According to SCAN, Zr5Pb3 (P63/mcm) has a volume of 23.4 Å³ per atom. Experimentally, it has a volume of 23.04 Å³/atom (diffraction).